First-principles data

With TPSS, we obtain for fcc Ti a bulk modulus K of 117 GPa. In the lab, Ti (hcp, P63/mmc) shows a bulk modulus of 106 GPa.

Calculations on ordered Cd₀.₅Hg₀.₅Se (space group P3m1) with GGA-PBEsol yield a bulk modulus K of 52 GPa.

With MACE-MPA-0 (machine-learned potential), we obtain for Al5N2P2As (space group Cm) a bulk modulus K of 106 GPa.

With PET-OMat-S (machine-learned potential), we obtain for AlMo (space group Cmmm) a bulk modulus K of 173 GPa.

With MACE-MPA-0 (machine-learned potential), we obtain for HfN₅Ti₂V₂ (space group R3m) a bulk modulus K of 239 GPa.

With r²SCAN, we obtain for IrPd₃ (space group Pm-3m) a bulk modulus K of 232 GPa.

With CHGNet 0.3.0 (machine-learned potential), we obtain for hexagonal close-packed Al a bulk modulus K of 56 GPa. Experimentally, Al (Fm-3m) has a bulk modulus of 72 GPa (approximate value).

Calculations on FeO₆RuSc₂ (space group R3) with CHGNet 0.3.0 (machine-learned potential) yield a bulk modulus K of 125 GPa.

Calculations on TaNiAl2 (space group I4/mmm) with MACE-MPA-0 (machine-learned potential) (remark: doubtful: it relaxed to a cell whose proportions differ from the given one's by over 8%) yield a bulk modulus K of 151 GPa.

Calculations on Ga₂InLuO₆ (space group Cm) with SevenNet-l3i5 (machine-learned potential) yield a bulk modulus K of 115 GPa.

With SevenNet-0 (machine-learned potential), we obtain for CuMg₅O₆ (space group Cm) a bulk modulus K of 122 GPa.

With DFT-LDA, we obtain for PTa (space group P-62m) a bulk modulus K of 177 GPa. Experimentally, PTa (I41md) has a bulk modulus of 225 GPa (synchrotron XRD in a diamond anvil cell).

With GGA-PBEsol, we obtain for CdHg3S3Te (space group P3m1) a bulk modulus K of 53 GPa.

With PET-MAD-S 1.6+D3(BJ) (machine-learned potential), we obtain for GaAl4As5 (space group Imm2) a bulk modulus K of 70 GPa.

With PET-MAD-S 1.6 (machine-learned potential), we obtain for CaZrRh2In10 (space group Pmmm) a bulk modulus K of 68 GPa.

Calculations on FePd (space group P-6m2) with GGA-PBEsol yield a bulk modulus K of 194 GPa.

With GGA-PBEsol, we obtain for wurtzite TeZn a bulk modulus K of 50 GPa. Experimentally, TeZn (F-43m) has a bulk modulus of 51 GPa.

With MACE-MPA-0 (machine-learned potential), we obtain for PtAu (space group P-6m2) a bulk modulus K of 186 GPa.

Calculations on Al2AsSb (space group P-4m2) with r²SCAN yield a bulk modulus K of 64 GPa.

Calculations on ordered AlTe₀.₂₅Se₀.₂₅S₀.₅ (space group P3m1) with PET-OMat-S+D3(BJ) (machine-learned potential) yield a bulk modulus K of 30 GPa.

Calculations on Br₂ClCs₃ (space group P-6m2) with DFT-LDA yield a bulk modulus K of 18 GPa.

Calculations on CdCuO₃Zn (space group Imm2) with MACE-MPA-0 (machine-learned potential) (remark: doubtful: it relaxed to a cell whose proportions differ from the given one's by over 8%) yield a bulk modulus K of 90 GPa.

With SevenNet-l3i5 (machine-learned potential), we obtain for CoPt₂Si₆ (space group P-3m1) a bulk modulus K of 146 GPa.

With PET-OMat-S (machine-learned potential), we obtain for Al₂NP (space group R3m) a bulk modulus K of 110 GPa.